Calculated properties

| Crystal | Space group | System | Functional | Cell volume per atom [Å³ per atom] | lab value |
|---|---|---|---|---|---|
| MgBi2O4 | C2/m | - | r2SCAN | 15.0 | - |
| Hf$_3$VC$_4$ | #221 | - | GAM | 11.6 | - |
| Pd$_3$Pt$_3$GeSi$_2$ | #174 | - | PBEsol | 14.4 | - |
| Hf2RuCu | Fm-3m | - | r²SCAN+D3(BJ)+SOC | 16.6 | - |
| RhIrCu4 | P4/mmm | - | PBEsol | 12.3 | - |
| LiCu2Si | Fm-3m | at 10 GPa | PBEsol | 10.7 | LiCu2Si (Fm-3m) at ambient pressure: volume = 12.04 Å³/atom (diffraction) |
| BaRuIrGe$_2$ | #22 | - | r2SCAN | 21.1 | - |
| SrSbN | #11 | - | PET-OMAD-S (machine-learned potential) | 23.3 | - |